Simulation summary

Compound; Space group; Case; Method; Average volume per atom [Å³ per atom]; observed
Mo₄S₃Se₅; #6; uniaxial strain ∥ [100]: -0.5%; PBE+D3(BJ); 18.8; -
ZrTiO4; Pmmm; -; rigid-ion Morse (force field); 11.8; -
MgSc₂Se₄ spinel; -; -; DFT (PBEsol); 24.3; -
BaAl₂SnO₆; #123; pressure: 1.5 GPa; r2SCAN meta-GGA; 10.6; -
PdSe₂; #205; under biaxial strain of +0.8% in the (111) plane; DFT (PBE); 20.7; unstrained PdSe2 (Pbca): volume = 21.20 Å³/atom (diffraction)
SiGe; Cm; -3% biaxial strain in the (010) plane; DFT (PBEsol); 20.6; -
Nb₄SSe₇; #156; -; PBE+D3(BJ); 20.5; -
Sn₂OS; #115; -; DFT-LDA; 20.7; -
Ba2ZrSnO6; P4/mmm; -; revPBE; 15.3; -
La₂O₃; #60; -; PET-MAD-S 1.6+D3(BJ) (machine-learned potential); 17.0; La2O3 (Ia-3): volume = 18.62 Å³/atom (diffraction)
Ge₂SiN₄; #6; under biaxial strain of +1% in the (001) plane; SevenNet-l3i5+D3(BJ) (machine-learned potential); 11.9; -
Pb₃GeSn₂; #44; under biaxial strain of +4.5% in the (010) plane; r2SCAN meta-GGA; 38.5; -
L12 AuCu₃; #221; pressure: 16 GPa; DFT (PBEsol); 11.9; AuCu3 (Pm-3m) at ambient pressure: volume = 13.08 Å³/atom (diffraction)
Mo5B2Si; I4/mcm; -; PET-OMat-S (machine-learned potential); 12.7; volume = 12.47 Å³/atom (diffraction)
GaAlP₂; #156; -; PET-MAD-S 1.6 (machine-learned potential); 20.4; -
TaNb₄C₅; #12; uniaxial strain ∥ [010]: -1.5%; DFT (PBEsol); 10.9; -
InAl₂P₃; #156; -; r2SCAN meta-GGA; 22.1; -
TaSiC₂; #156; uniaxial strain ∥ [0001]: -3.6%; DFT (PBEsol); 12.0; -
Li₄SiGeO₆; #8; uniaxial strain ∥ [001]: -2.4%; DFT (PBEsol); 10.1; -
TiAgAl₂; #160; -; DFT (PBE); 16.8; -
Sn₄S₂SeTe; #12; -; DFT (PBEsol); 25.9; -
rock-salt CsCl; #225; -; LAK; 42.2; volume = 43.24 Å³/atom (diffraction)
Li2AuSn; F-43m; at 3 GPa; SCAN; 15.8; Li2AuSn (F-43m) at ambient pressure: volume = 16.68 Å³/atom (diffraction)
Pb₂OTe; #115; -; rev-vdW-DF2; 26.4; -
Pb2SbVO6; Amm2; +2.25% biaxial strain in the (100) plane; PET-MAD-S 1.6 (machine-learned potential); 18.0; -
CaSnHf₂O₆; #38; -; DFT (PBE); 13.8; -
Hf₃Ta₂S₂Se₈; #8; -; PBE+D3(BJ); 22.3; -
LiI; Fm-3m; -; r2SCAN meta-GGA; 26.9; volume = 27.00 Å³/atom (diffraction)
RbAlH₄; #119; -; MACE-MPA-0 (machine-learned potential); 17.2; -
CoZn₂Sb₂O₈; #15; -; PBE+U; 11.7; -
Sn2CdS3; P-3m1; -; DFT (PBEsol); 22.4; -
Mn₂As; #129; -; MACE-MPA-0 (machine-learned potential); 13.9; -